DFT results

When tetragonal AuGaSe2 (P4_2/m) (+2% biaxial strain parallel to (110)) is calculated with r²SCAN (remark: without LO-TO splitting), the top optical phonon is 279 cm-1.

We ran HSE on Mg3Zr2 (R-3m) (+2% biaxial strain in the (0001) plane) (remark: without LO-TO splitting) and found that its top optical phonon is 239 cm-1.

We ran PET-OMAD-S (machine-learned potential) on orthorhombic Mo3AlGa2Sb3 (Fmm2) (-0.8% biaxial strain parallel to (100)) (remark: without LO-TO splitting) and found that its top optical phonon is 330 cm-1.

In the lab, MnTe (F-43m) shows a highest zone-centre phonon of 190 cm⁻¹ (film, 17 K, Raman scattering). We ran r²SCAN on cubic MnTe (F-43m) (lattice parameters set to MgTe values) (remark: without LO-TO splitting) and found that its top optical phonon is 166 cm-1.

When rhombohedral Al6Si5 (R-3c) (biaxially strained by -2.4% in the (0001) plane, cell otherwise fixed) is calculated with r²SCAN (remark: without LO-TO splitting), the top optical phonon is 460 cm-1.

We ran rVV10 on trigonal Pt3SeS3Te2 (P3m1) (+1.2% biaxial strain parallel to (0001)) (remark: without LO-TO splitting) and found that its top optical phonon is 277 cm-1.

When tetragonal SrBaSi (P4_2/mmc) is calculated with SevenNet-0 (machine-learned potential) (remark: without LO-TO splitting), the top optical phonon is 179 cm-1.

We ran GGA-PBEsol on CsKBe2Br6 (Cm) (remark: without LO-TO splitting) and found that its top optical phonon is 543 cm-1.

We ran r²SCAN on rhombohedral Sn2CSi (R3m) (remark: without LO-TO splitting) and found that its top optical phonon is 781 cm-1.

When tetragonal NaLiSc2Te4 (I-4) is calculated with r2SCAN+D3(BJ) (remark: without LO-TO splitting), the top optical phonon is 271 cm-1.

We ran SevenNet-0 (machine-learned potential) on orthorhombic PbTi2SnO6 (Amm2) (remark: without LO-TO splitting) and found that its top optical phonon is 794 cm-1.

When rhombohedral Sn4GeSi3 (R3m) is calculated with HSE (remark: without LO-TO splitting), the top optical phonon is 457 cm-1.

We ran r²SCAN on MgZnCd2Te4 (Cm) (+3% biaxial strain in the (010) plane, other dimensions held) (remark: without LO-TO splitting) and found that its top optical phonon is 238 cm-1.

We ran PET-MAD-S 1.6 (machine-learned potential) on SrMg2In2 (I4/mmm) (remark: doubtful: it relaxed to a cell whose proportions differ from the given one's by over 8%; without LO-TO splitting) and found that its top optical phonon is 277 cm-1.

We ran PET-OMat-S (machine-learned potential) on orthorhombic CaPbTi2O6 (Pmm2) (remark: without LO-TO splitting) and found that its top optical phonon is 765 cm-1.

When Y2CuAu (Fm-3m) is calculated with HSE (remark: without LO-TO splitting), the top optical phonon is 165 cm-1.

We ran HSE on triclinic Li2Sr2BrCl5 (P1) (remark: without LO-TO splitting) and found that its top optical phonon is 297 cm-1.

As measured, unstrained LiO (P63/mmc) has a highest zone-centre phonon of 790 cm⁻¹ (powder, Raman). When Föppl-structure LiO (applied [0001]–[11-20] shear of +3%) is calculated with GGA-PBEsol (remark: without LO-TO splitting), the top optical phonon is 825 cm-1.

We ran SevenNet-0+D3(BJ) (machine-learned potential) on monoclinic In3GaSe3S (Cm) (remark: without LO-TO splitting) and found that its top optical phonon is 268 cm-1.

When hexagonal BCl3 (P6_3/m) is calculated with PET-OMat-S+D3(BJ) (machine-learned potential) (remark: without LO-TO splitting), the top optical phonon is 920 cm-1.

When TaVGa2 (Amm2) (-0.8% biaxial strain in the (001) plane) is calculated with HSE (remark: without LO-TO splitting), the top optical phonon is 317 cm-1.

We ran MACE-MPA-0 (machine-learned potential) on tetragonal ZrNbGe2Sb2 (P4mm) (remark: without LO-TO splitting) and found that its top optical phonon is 235 cm-1.

In experiments on Ta3N5 (orthorhombic Ta3N5, Cmcm), the highest zone-centre phonon is 910 cm⁻¹ (film, 300 K, Raman spectroscopy). When orthorhombic Ta3N5 (+1.5% biaxial strain parallel to (010)) is calculated with r²SCAN (remark: without LO-TO splitting), the top optical phonon is 884 cm-1.

We ran r²SCAN on triclinic TiAgF6 (P-1) (+0.5% biaxial strain parallel to (001)) (remark: without LO-TO splitting) and found that its top optical phonon is 629 cm-1.

When rhombohedral AuSn2Sb (R-3m) (+2% biaxial strain parallel to (0001)) is calculated with r²SCAN (remark: without LO-TO splitting), the top optical phonon is 120 cm-1.

When orthorhombic BaSr3SiGe3 (Pmm2) is calculated with PET-MAD-S 1.6 (machine-learned potential) (remark: without LO-TO splitting), the top optical phonon is 265 cm-1.

When rhombohedral Al2B3P4N (R3m) is calculated with GGA-PBEsol (remark: without LO-TO splitting), the top optical phonon is 954 cm-1.

We ran r²SCAN on orthorhombic Ga3AlPAs3 (Pmm2) (-1.5% biaxial strain parallel to (001)) (remark: without LO-TO splitting) and found that its top optical phonon is 429 cm-1.

We ran PET-OMat-S (machine-learned potential) on triclinic NaAgHgGeSSe3 (P1) (remark: without LO-TO splitting) and found that its top optical phonon is 339 cm-1.

When Ta4Au (I4/m) (+2% biaxial strain in the (110) plane, other dimensions held) is calculated with r²SCAN (remark: without LO-TO splitting), the top optical phonon is 171 cm-1.

We ran r²SCAN on tetragonal Zr3Sc3Ru2Pd4 (I4/mmm) (+1.6% biaxial strain parallel to (110)) (remark: without LO-TO splitting) and found that its top optical phonon is 256 cm-1.

When RbCuO2 (Cmcm) is calculated with GGA-PBEsol (remark: without LO-TO splitting), the top optical phonon is 664 cm-1.